Calculated properties

Sc2CN (R-3m) was studied in RPBE, where its calculated band-gap energy equals 0.00 eV.

ordered Ge0.5Si0.5O2 (I-4) (under biaxial strain of +2.25% in the (001) plane, other dimensions fixed) was studied in PBE, where its calculated band-gap energy equals 4.50 eV.

CuSiO3 (Ibam) was studied in PBE, where its V/N equals 12.0 Å3/atom. Measurements on CuSiO3 (R-3) find a volume of 15.50 Å³/atom (diffraction).

Tm5V21B4 (P6/mmm) was studied in PBE, where its V/N equals 15.2 Å3/atom.

ceria (CeO2) (Fm-3m) (+2% biaxial strain in the (111) plane) was studied in PBEsol, where its static dielectric constant equals 29.8. When unstrained CeO2 (Fm-3m) is measured, the static permittivity is 21.

MgGe3Zn2O6 (P3m1) was studied in r2SCAN, where its V/N equals 15.1 Å3/atom.

Cs2Se3 (Cmc21) (same cell size and shape as Cs2Te3) was studied in HSE06@PBE, where its calculated direct gap E_g,dir equals 1.745 eV.

Ca2TiSnO6 (P4/mmm) was studied in SevenNet-0 (machine-learned potential), where its elastic stiffness coefficient c44 equals 79.02 GPa.

CrNiSe2 (P-3m1) (at a pressure of 2.5 GPa) was studied in HSE03, where its magnetization M equals 0.50 μB/atom.

ordered Sn0.375Ge0.625 (Pm) (at a pressure of 2 GPa) was studied in PBEsol, where its electronic DOS in a window of about ±0.4 eV centered on the Fermi energy equals 0.081 states/eV per atom.

Within rSCAN, HfTaGe2Si2 (C2) (remark: doubtful: it includes the strain energy of another functional's geometry) is found to have a formation enthalpy of -0.36 eV atom⁻¹.

Within PBE, ordered HgS0.25Se0.25Te0.5 (P4/mmm) (remark: doubtful) is found to have a formation enthalpy of 0.03 eV atom⁻¹.

Within PBEsol, ScGa2Y3N6 (Cm) is found to have an electron band mass of 0.29 m_0.

Within PBEsol, vanadium mononitride (P-6m2) (same cell size and shape as TaN) is found to have a ⟨d_NN⟩ of 2.218 Å and a mean distance between the vanadium site and the 6 closest atoms of 2.218 Å.

CoNiSi2 (Pmm2) was studied in r2SCAN, where its magnetization M equals 0.12 μB/atom.

Within r2SCAN, ordered Sb0.5As1.5Ga (Imm2) is found to have an electronic DOS in a window of about ±0.2 eV centered on the Fermi energy of 0.134 states/eV per atom.